Crystal & Space group & System & expt. & Functional & Remark & Average volume per atom [Å³/atom] \\
\hline
SiGeO4 & Pmma & 2 + 2 superlattice & - & LDA & - & 19 \\
tetragonal BrClCsISn & P4/mmm, No. 123 & (1,1) superlattice & - & PET-OMat-S (machine-learned potential) & - & 42 \\
orthorhombic ordered PbHf0.5Ti0.5N2 & Pmc21, No. 26 & (2,2) superlattice & - & r²SCAN & - & 17 \\
monoclinic PtAs2 (platinum diarsenide) & C2/c, No. 15 & - & PtAs2 (Pa-3): volume 17.70 Å³/atom (diffraction) & PBEsol & - & 20 \\
orthorhombic FeSSe & P21212, No. 18 & (2,2) superlattice & - & PET-OMat-S+D3(BJ) (machine-learned potential) & - & 15 \\
trigonal ordered NiSe0.5S0.5 & P-3m1, No. 164 & (4,4) superlattice & - & PET-OMat-S (machine-learned potential) & - & 14 \\
cubic F3MgRb & - & - & - & PBE & - & 14 \\
monoclinic ordered Ga0.5Al0.5Sb0.5As0.5 & Cm, No. 8 & (2,2) superlattice & - & PBEsol & - & 26 \\
hexagonal CoMoRu2 & P-6m2, No. 187 & - & - & PBE & - & 14 \\
tetragonal ordered Al0.5In0.5BSb2 & P-4m2, No. 115 & (1,1) superlattice & - & PBE+D3(BJ) & - & 25 \\
cubic perovskite lanthanum gallate & - & - & LaGaO3 (Pnma): volume 11.78 Å³/atom (diffraction) & MACE-MPA-0 (machine-learned potential) & - & 12 \\
trigonal Al2GeSiY & P3m1, No. 156 & (1,1) superlattice & - & PBE & - & 21 \\
wolframite-type ScTaO4 & P2/c & - & - & MACE-MPA-0 (machine-learned potential) & - & 12 \\
hexagonal CNTa2 & P-62m, No. 189 & (1,1) superlattice & - & PET-OMat-S (machine-learned potential) & - & 12 \\
hexagonal Au2PdPt & P-6m2, No. 187 & (3,3) superlattice & - & PBEsol & - & 16 \\
trigonal ordered In0.75Ga0.25Te0.25Se0.25S0.5 & P3m1, No. 156 & (1,1) superlattice & - & r2SCAN+D3(BJ) & - & 28 \\
Ga2AlBN2As2 & Pc & 2 + 2 superlattice & - & PBEsol & - & 14 \\
tetragonal SSe2Zn3 & I-4m2, No. 119 & - & - & r²SCAN & - & 22 \\
trigonal WSeS (tungsten sulfoselenide) & P-3m1, No. 164 & (4,4) superlattice & - & PET-OMat-S+D3(BJ) (machine-learned potential) & - & 19 \\
monoclinic CdHg2S6Zn3 & Cm, No. 8 & - & - & MACE-MPA-0 (machine-learned potential) & - & 23 \\
Cd3ZnS2Te2 & Pm & - & - & Stillinger-Weber (force field) & - & 28 \\
tetragonal ordered AgGa0.5Al0.5Se2 & I-4, No. 82 & - & - & PET-OMAD-S (machine-learned potential) & - & 24 \\
orthorhombic CaRbTe3Y & Cmcm, No. 63 & - & - & PBE & - & 40 \\
trigonal CdMnO2 & P3m1, No. 156 & - & - & LDA & not the ground state & 14 \\
tetragonal ordered PbSnTe0.5S0.5Se & P4/mmm, No. 123 & (1,1) superlattice & - & LDA & - & 27 \\
orthorhombic Ge2Sn & Imma, No. 74 & - & - & SevenNet-l3i5 (machine-learned potential) & - & 27 \\
zinc blende aluminum arsenide & - & - & volume 22.67 Å³/atom (diffraction) & GFN1-xTB (tight binding) & - & 22 \\
orthorhombic ordered Si0.5Ge0.5 & Pmma, No. 51 & (4,4) superlattice & - & r²SCAN & - & 21 \\
trigonal CoCu2Ni4Pt & P3m1, No. 156 & (2,2) superlattice & - & EAM (force field) & - & 12 \\
tetragonal Co2Fe2NiPt & P4mm, No. 99 & (1,1) superlattice & - & PBEsol & - & 12 \\
MnPtTeSe & Pmma & 1 + 1 superlattice & - & PBEsol & not the ground state & 20 \\
tetragonal Co2Ge2La & I4/mmm, No. 139 & - & - & PET-OMat-S (machine-learned potential) & - & 17 \\